| Compound | Symmetry | System | Method | Remark | Result | observed |
|---|---|---|---|---|---|---|
| AgLiCdSiS4 | I-4 | - | BLYP | - | hole mass (harmonic mean over directions) 1.211 m_e | - |
| BaSrMgH6 | P3m1, no. 156 | - | PET-MAD-S 1.6 (machine-learned potential) | - | formation energy -0.52 eV/atom | - |
| Na2SeO4 (sodium selenate) | Cmcm, no. 63 | - | AM05 | - | formation energy -1.14 eV/atom | Na2SeO4 (Fddd): formation enthalpy = -258 kcal/mol (298 K) |
| AuAgPd2In2 | P3m1, no. 156 | - | AM05 | - | density of states within about 0.2 eV of the Fermi level 0.380 states/eV per atom | - |
| Cs3FeO4 | I4/mmm, no. 139 | - | TM | doubtful: it includes the strain energy of another functional's geometry | formation energy -1.24 eV/atom | - |
| Y3SbO6 | R-3, no. 148 | - | vdW-DF2 | doubtful | hole mass (harmonic mean over directions) 2.438 m_e | - |
| SnCd5Se3TeS2 | Cm, no. 8 | - | optB88-vdW | - | density of states within about 0.4 eV of the Fermi level 0.095 states/eV per atom | - |
| TlAlO2 | Ima2, no. 46 | - | v2-sregTM | - | calculated band gap 2.81 eV | - |
| ZrNi3Ge2Si2 | Pm, no. 6 | - | AM05 | - | density of states within about 0.2 eV of the Fermi level 0.394 states/eV per atom | - |
| Fe7Ni2 | P-3m1 | +3.6% biaxial strain in the (0001) plane | DFT (PBEsol) | - | volume 11.7 Å³/atom | - |
| Mo2GaC | R3m, no. 160 | - | PET-OMAD-S (machine-learned potential) | - | lowest optical phonon at the zone centre (negative if imaginary) 120.4 cm⁻¹ | - |
| RbLiHfF6 | P312 | - | PET-MAD-S 1.6 (machine-learned potential) | without LO-TO splitting | highest zone-center phonon 577 cm-1 | - |
| Ba2WAlO6 | Fm-3m, no. 225 | - | r2SCAN meta-GGA | - | Poisson's ratio (Hill average) 0.269; longitudinal speed of sound in a polycrystal 6.396 km/s; transverse speed of sound in a polycrystal 3.596 km/s; elastic Debye temperature 513.7 K | - |
| ordered CaAl0.5Ga0.5N | P4mm, no. 99 | - | r2SCAN-L | doubtful | density of states within about 0.4 eV of the Fermi level 0.166 states/eV per atom | - |
| HfFe2Pd9 | P4/mmm, no. 123 | (110) biaxial strain, ε = +2% | HSE06 hybrid DFT | - | magnetic moment 0.75 μB/atom | - |
| NbSi3C4 | Amm2, no. 38 | P = 6 GPa | HSE06 hybrid DFT | - | calculated band gap 0.00 eV | - |
| C12H12Br4CuN2 | P-1, no. 2 | (100) biaxial strain, ε = +0.8% | r2SCAN+rVV10 | doubtful: a missing or small moment may come from starting with too little spin, or none | calculated band gap 0.00 eV | - |
| ordered W0.75Mo0.25Se1.5Te0.5 | Pmm2, no. 25 | +4.5% shear deformation between [010] and [001] | rev-vdW-DF2 | doubtful | hole mass (harmonic mean over directions) 0.629 m_e | - |
| rutile-type ZrO2 | P42/mnm | - | DFT (PBEsol) | without LO-TO splitting | highest zone-center phonon 769 cm-1 | ZrO2 (monoclinic, P21/c): highest zone-centre phonon = 753 cm⁻¹ (powder, Raman spectroscopy) |
| Sr2ScNbO6 | I4/m, no. 87 | - | optPBE-vdW | - | formation energy -3.42 eV/atom | - |
| delta-Lu6UO12 | - | - | MACE-MPA-0+D3(BJ) (machine-learned potential) | - | formation energy -3.86 eV/atom | - |
| fcc argon | - | (111) biaxial strain, ε = +1.6% | HSE06+BSE | - | binding energy of the lowest direct exciton 2.505 eV; energy of the lowest bright exciton 7.652 eV; refractive index at 589 nm with excitons 1.389 | unstrained Ar (solid, Fm-3m): exciton binding energy = 2.1 eV (single crystal, n=1 Frenkel exciton), refractive index = 1.29 (20 K) |
| CuGaSi2O6 | R3 | - | GLLB-SC | doubtful | hole mass (harmonic mean over directions) 4.366 m_e | - |
| Sr4Ni3PdIn4 | Pm, no. 6 | - | DFT (PBEsol) | - | volume 22.9 Å³/atom | - |
| La6AsP4Bi | C2/m | - | DFT (PBEsol) | - | density of states within about 0.4 eV of the Fermi level 0.242 states/eV per atom | - |
| ZnGaF5 | Immm, no. 71 | uniaxial strain ε = -1.5% along [100] | PBEsol+D3(BJ) | - | electron effective mass 0.42 m_e | - |
| Cs2ScI5 | P4/mmm, no. 123 | - | DFT (PBEsol) | - | formation energy -1.61 eV/atom | - |
| SiH4 (silane) | I-43m, no. 217 | - | DFT-LDA | - | electron effective mass 0.77 m_e | - |
| Ni2F5 | C2/c, no. 15 | - | PET-OMat-S (machine-learned potential) | without LO-TO splitting | highest zone-center phonon 480 cm-1 | - |
| PbSnS2 | Amm2, no. 38 | (001) biaxial strain, ε = -1% | rVV10 | - | hole mass (harmonic mean over directions) 0.207 m_e; energy relative to the unstrained cell 2.085 meV/atom; mean in-plane stress, positive in tension -1.260 GPa | - |
| GaSc2N3 | Cmcm | +1.5% biaxial strain in the (100) plane | r2SCAN meta-GGA | - | energy relative to the unstrained cell 4.352 meV/atom; mean in-plane stress, positive in tension 3.818 GPa | - |
| NbRu2Ni3Al4 | P4mm, no. 99 | - | SevenNet-0 (machine-learned potential) | - | shear modulus (Hill average) 50.56 GPa; Young's modulus (Hill average) 139.6 GPa; elastic constant C11 236.3 GPa; elastic constant C12 176.8 GPa; elastic constant C13 166.9 GPa; elastic constant C33 254.7 GPa | - |